DFT results

When an isolated sheet of In2SeS is calculated with DFT (PBEsol) (remark: doubtful), the electron affinity χ is 4.54 eV.

When SnBaSO6 [F-43m] is calculated with DFT (PBE), the arithmetic mean of the Voigt and Reuss shear moduli is 86.42 GPa, the E_VRH is 208.3 GPa, the C11 is 233.6 GPa, the C12 is 59.74 GPa, the C44 is 86.09 GPa and the ν_H is 0.205.

We ran GW (G₀W₀@PBEsol) on Zn2SSe [P3m1] and found that its theoretical band gap is 2.62 eV.

When tetragonal PbTiO3 [P4mm] is calculated with SCAN, the average volume per atom is 13.1 Å³ per atom. In experiments on it, the volume is 12.67 Å³/atom (158 K, diffraction).